Task: estimate the r²SCAN result for LuAgSeTe (R-3m).
Answer: density 7.707 g/cm³, mean NN distance 2.791 Å, a-axis lattice constant 4.522 Å, unit cell dimension c 35.73 Å and avg. NN distance at the Lu site (7 neighbors) 2.999 Å

Q: What does r²SCAN give for HfZr3N (Pm-3m)?
A: The density is 8.216 g/cm³, the mean NN distance is 2.464 Å, the a-axis lattice constant is 4.550 Å and the avg. NN distance at the N site (6 neighbors) is 2.275 Å.

Q: What does r²SCAN give for ZnCdTe2 (Pmc21)?
A: The density is 5.653 g/cm³, the mean NN distance is 2.697 Å, the a-axis lattice constant is 4.455 Å, the b-axis lattice constant is 7.764 Å, the unit cell dimension c is 7.354 Å and the mean Zn–neighbor distance (4 nearest neighbors) is 2.663 Å.

Task: estimate the r²SCAN result for Hf₃TaCN₃ (P3m1).
Answer: density 13.86 g/cm³, mean NN distance 2.225 Å, a-axis lattice constant 3.121 Å, unit cell dimension c 10.94 Å and avg. NN distance at the Ta site (6 neighbors) 2.222 Å

Q: What does r²SCAN give for gallium vanadate (GaVO₄) (Cmcm)?
A: The density is 4.462 g/cm³, the mean NN distance is 1.747 Å, the a-axis lattice constant is 5.577 Å, the b-axis lattice constant is 8.193 Å, the unit cell dimension c is 6.017 Å and the mean Ga–neighbor distance (6 nearest neighbors) is 1.984 Å.

Task: estimate the r²SCAN result for Cu₃NbS₃Se (R3m).
Answer: density 4.510 g/cm³, mean NN distance 2.335 Å, a-axis lattice constant 7.885 Å, unit cell dimension c 9.410 Å and avg. NN distance at the Nb site (4 neighbors) 2.344 Å

Q: What does r²SCAN give for MgCdHg₄Te₆ (P3m1)?
A: The density is 6.705 g/cm³, the mean NN distance is 2.834 Å, the a-axis lattice constant is 4.641 Å, the unit cell dimension c is 22.64 Å and the avg. NN distance at the Hg site (4 neighbors) is 2.846 Å.

Q: What does r²SCAN give for Na₂YScSe₂S₂ (P2/m)?
A: The density is 3.644 g/cm³, the mean NN distance is 2.742 Å, the a-axis lattice constant is 6.850 Å, the b-axis lattice constant is 3.954 Å, the unit cell dimension c is 7.157 Å and the lattice angle β of the conventional cell is 109.1 °.

Q: What does GGA-PBEsol give for Sc₂O (P4/nmm)?
A: The density is 3.953 g/cm³, the mean NN distance is 2.213 Å, the a-axis lattice constant is 3.157 Å, the unit cell dimension c is 8.929 Å and the avg. NN distance at the O site (6 neighbors) is 2.236 Å.

Q: What does r²SCAN give for NaAg₂PoF (P4/mmm)?
A: The density is 7.523 g/cm³, the mean NN distance is 2.494 Å, the mean Na–neighbor distance (2 nearest neighbors) is 2.168 Å and the mean Ag–neighbor distance (2 nearest neighbors) is 2.437 Å.

Task: estimate the rVV10 result for NiFeSe₂ (P-4m2) (remark: not the ground state).
Answer: density 6.002 g/cm³, mean NN distance 2.375 Å, a-axis lattice constant 3.696 Å, unit cell dimension c 5.520 Å and avg. NN distance at the Ni site (8 neighbors) 2.494 Å

Task: estimate the r²SCAN result for Ti₆Al₂P (P-62m).
Answer: density 4.243 g/cm³, mean NN distance 2.614 Å, a-axis lattice constant 7.145 Å, unit cell dimension c 3.295 Å and avg. NN distance at the Al site (9 neighbors) 2.740 Å

Task: estimate the r²SCAN result for ilmenite-type NaNbO3 (R-3).
Answer: density 4.251 g/cm³, mean NN distance 1.983 Å, a-axis lattice constant 5.342 Å, unit cell dimension c 15.54 Å and avg. NN distance at the Na site (5 neighbors) 2.392 Å
Experimentally, NaNbO3 (R-3) has a = 5.343, c = 15.649 Å (time-of-flight powder neutron diffraction). Experimentally, NaNbO3 (natroniobite) has a density of 4.4 g/cm³ (natural mineral).

Q: What does r²SCAN give for Be3Zn2O5 (R3m)?
A: The density is 4.533 g/cm³, the mean NN distance is 1.705 Å, the a-axis lattice constant is 2.874 Å, the unit cell dimension c is 36.52 Å and the avg. NN distance at the O site (4 neighbors) is 1.791 Å.

Task: estimate the r²SCAN result for WN2 (Fd-3m) (+1.2% biaxial strain in the (001) plane).
Answer: density 4.511 g/cm³, mean NN distance 1.850 Å, d_min(W–first shell) 1.850 Å, maximum first-shell W–neighbour separation r_max 1.850 Å and strain perpendicular to the (001) plane -1.766 %
In experiments on unstrained WN2 (hexagonal), the density is 7700 kg/m³.

Task: estimate the HSE result for ordered Al₀.₂₅Ga₀.₇₅As₀.₂₅Sb₀.₇₅ (Pmm2).
Answer: density 5.129 g/cm³, mean NN distance 2.566 Å, a-axis lattice constant 4.265 Å, b-axis lattice constant 8.539 Å, unit cell dimension c 6.013 Å and avg. NN distance at the Ga site (4 neighbors) 2.620 Å